First-principles data

Zr3Au2Zn9 (Immm); r2SCAN; electronic density of states at the Fermi level N(E_F): 0.41 per eV per atom
CsSrRhO3 (C2/m); r2SCAN; Bader partial charge averaged over Cs sites: 0.81 e; Bader partial charge averaged over Sr sites: 1.59 e; Bader partial charge averaged over Rh sites: 1.08 e; Bader partial charge averaged over O sites: -1.16 e
CrTaO4 (Cmmm); HSE06; calculated minimum vertical gap between the valence and conduction bands: 2.72 eV; calculated band-gap energy (incl. SOC): 2.68 eV [experiment: CrTaO4 (alloy, P42/mnm): band gap = 2.82 eV (UV-vis diffuse reflectance)]
BaCa3(CO3)4 (R32); r2SCAN; electron effective mass: 1.60 m₀
Cl₆HgRu (C2/m); r²SCAN+rVV10 shifted to the HSE06 gap; refractive index n at 5° from [010] (λ = 589 nm): 2.27; refractive index (589 nm, 50° from c): 2.47; principal refractive index at 589 nm (31° from a): 2.67
IrMg₄Pd₂ (R3̄m); r2SCAN; CIELAB lightness L*: 84; CIELAB a*: -1; colour coordinate b*: 6; CIE 1976 a,b chroma: 6
HfRh₆Zr (P4/mmm); r2SCAN; modulus of rigidity (G): 124 GPa; Young's modulus of elasticity: 316 GPa; Poisson's ratio: 0.28; calculated density: 12.2 g/cm^3; bulk modulus: 235 GPa; universal anisotropy: 0.44
FeNiPd (C2/m); r2SCAN; mean Fe Bader volume: 10.7 Å3; mean Ni Bader volume: 11.6 Å3; mean Pd Bader volume: 15.6 Å3
Cr₃F₁₉Sr₅ (P1); r²SCAN+U; mean Sr Bader volume: 17.0 Å3; mean Cr Bader volume: 7.6 Å3; mean F Bader volume: 14.4 Å3
CaCs₂F₅Rb (Immm); r²SCAN shifted to the HSE06 gap; refractive index n along [100] at λ = 589 nm: 1.49; index of refraction for b-polarized light (589 nm): 1.48; refractive index along the c axis at 589 nm: 1.48
F₅MnTl₂ (P4/mmm); r²SCAN+U; NN Mn–F separation: 1.86 Å; NN Tl–F separation: 2.98 Å
AlSn₂Sr₃ (Pnma); r2SCAN; electronic density of states at the Fermi level N(E_F): 0.19 per eV per atom
C₁₅H₁₂Br₂N₂O₃ (Cc); r²SCAN+rVV10 shifted to the HSE06 gap; principal refractive index at 589 nm (16° from a): 1.62; refractive index (589 nm, 20° from c): 2.02; index of refraction for b-polarized light (589 nm): 2.28
Mn₂Pt₉Ta (P4/mmm); r2SCAN; Bader partial charge averaged over Ta sites: 1.88 e; Bader partial charge averaged over Mn sites: 1.11 e; Bader partial charge averaged over Pt sites: -0.46 e
BBiPbS₄ (P2₁); r²SCAN+rVV10 shifted to the HSE06 gap; zero-frequency electronic refractive index: 2.81; ion-clamped dielectric constant: 7.91; index of refraction at 589 nm: 3.10; optical anisotropy Δn in the long-wavelength limit: 0.338; birefringence at 589 nm: 0.498; Abbe value: 7.4
Ho₂K₂PaS₆ (C2/m); r²SCAN+rVV10; NN Ho–S separation: 2.73 Å; NN Pa–S separation: 2.73 Å; NN K–S separation: 3.19 Å